r2SCAN meta-GGA run on hexagonal Sc2AsS [P63/mmc] finished: shear modulus of elasticity = 63 GPa, E-modulus = 155 GPa
r2SCAN meta-GGA run on cubic Li16Ca6Pd7 [Fm-3m] finished: magnetic moment per atom = 0.00 μB per atom
an optimally tuned hybrid (PBE-based, with a spin-orbit correction) run on cubic K2Sn2O3 finished: computed optimally tuned hybrid-functional separation between the lowest direct gap and the fundamental gap = 0.02 eV
HSE06 hybrid DFT run on monoclinic potassium tetratitanate (K2Ti4O9) [C2/m] finished: computed energy band gap = 4.82 eV [experiment: band gap = 3.54 eV (optical absorption edge)]
RPBE run on tetragonal Co2CuTe (001) [P4mm] finished: E_ads(H) from RPBE = 0.01 eV, adsorption energy of CO calculated with the RPBE functional = 0.00 eV, RPBE adsorption energy of H relative to that of CO = 0.01 eV
HSE06 hybrid DFT run on Bi23MoAs8Te24 [Cm] finished: computed energy band gap = 0.49 eV
RPBE run on orthorhombic Mn2Fe2GeAs (001) [Pmma], slab: large finished: E_ads(H) from RPBE = 0.34 eV, adsorption energy of CO calculated with the RPBE functional = -0.95 eV, RPBE adsorption energy of H relative to that of CO = 1.29 eV
r2SCAN meta-GGA run on monoclinic Rb3GdHf2O4N2 [C2/m] (remark: the magnetic order is undecided) finished: largest local moment = 6.86 μ_B, saturation magnetic polarisation J_s = 0.42 T, energy by which FM order is favored over the best competing order = 0.0 meV per magnetic atom